First-principles data

Hf2WIn [P4/mmm, #123]
functional: optB88-vdW
cell volume per atom: 20.1 A^3/atom

beryllium telluride (BeTe) [F-43m, #216]
functional: PET-OMAD-S+D3(BJ) (machine-learned potential)
cell volume per atom: 21.3 A^3/atom

PO2 [C2]
functional: optPBE-vdW
cell volume per atom: 16.2 A^3/atom

MgGeBi2 [I-42d]
functional: r2SCAN+D3(BJ)-ATM
cell volume per atom: 33.9 A^3/atom

Ta2MoSi6 [C222]
functional: TPSS
cell volume per atom: 14.0 A^3/atom

K2YSbTe4 [P2/m, #10]
functional: DFT (r2SCAN)
cell volume per atom: 35.9 A^3/atom

Ti3ReNi2 [P4/mmm], +3% uniaxial strain along [100]
functional: vdW-DF-cx
cell volume per atom: 13.9 A^3/atom

La2CoGaSb [P4/mmm]
functional: DFT (r2SCAN)
cell volume per atom: 25.6 A^3/atom

CaBiTe3 [C2/m]
functional: DFT-PBEsol
cell volume per atom: 39.4 A^3/atom

Al2InP3 [P6322], -1.2% biaxial strain in the (10-10) plane
functional: PET-OMAD-S (machine-learned potential)
cell volume per atom: 17.4 A^3/atom

K2PbSeSO8 [R3m, #160]
functional: DFT-PBEsol
cell volume per atom: 14.6 A^3/atom

Y2PtCd [Fm-3m]
functional: DFT (r2SCAN)
cell volume per atom: 23.1 A^3/atom

defect chalcopyrite cadmium gallium sulfide
functional: DFT (LDA)
cell volume per atom: 21.5 A^3/atom
experiment: volume 22.37 Å³/atom (diffraction)

ordered Ge1.5Si1.5C [Pmm2, #25]
functional: PET-OMat-S (machine-learned potential)
cell volume per atom: 16.2 A^3/atom

GaAl7P8 [P3m1]
functional: PET-OMAD-S (machine-learned potential)
cell volume per atom: 20.4 A^3/atom

HfZrPd3Ag [Imm2, #44]
functional: hybrid DFT (HSE06)
cell volume per atom: 17.4 A^3/atom

ZrSiC2 [Pmn2_1, #31]
functional: DFT (r2SCAN)
cell volume per atom: 11.8 A^3/atom

CsH2I [Pmmn]
functional: r2SCAN+D3(BJ)
cell volume per atom: 30.6 A^3/atom

Sc2TaNbGe2 [P-4m2, #115]
functional: hybrid DFT (HSE06)
cell volume per atom: 18.9 A^3/atom

Rb2Cu2HfS4 [C222, #21], uniaxial [001] strain of +1.5%
functional: DFT (r2SCAN)
cell volume per atom: 24.4 A^3/atom

2H-gold
functional: SG4
cell volume per atom: 17.0 A^3/atom
experiment: volume 17.77 Å³/atom (diffraction)

KTlGeCl6 [F-43m, #216]
functional: DFT (r2SCAN)
cell volume per atom: 26.2 A^3/atom

SrNi2Si2 [I4/mmm, #139], -2.4% biaxial strain parallel to (001)
functional: hybrid DFT (HSE06)
cell volume per atom: 16.6 A^3/atom

TiBr2Cl [P1, #1]
functional: HSE06+D3(BJ)
cell volume per atom: 26.2 A^3/atom

LaPtGe2Si [I4mm, #107]
functional: DFT (r2SCAN)
cell volume per atom: 19.6 A^3/atom

CaMgAu2Sn [I-4m2, #119]
functional: HISS
cell volume per atom: 23.3 A^3/atom

ScNi5 [F-43m]
functional: hybrid DFT (HSE06)
cell volume per atom: 12.1 A^3/atom
experiment: ScNi5 (P6/mmm): volume 12.34 Å³/atom (diffraction)

InAlGa2As4 [Amm2]
functional: WC
cell volume per atom: 24.1 A^3/atom

SrGeF [R-3m, #166]
functional: PET-MAD-S 1.6 (machine-learned potential)
cell volume per atom: 20.8 A^3/atom

SrSe3 [P-42_1m, #113]
functional: DFT (r2SCAN)
cell volume per atom: 26.3 A^3/atom

Ba2InSi3 [Cm, #8]
functional: DFT-PBEsol
cell volume per atom: 26.7 A^3/atom

PtAg5 [Cmmm]
functional: r2SCAN+SOC
cell volume per atom: 16.8 A^3/atom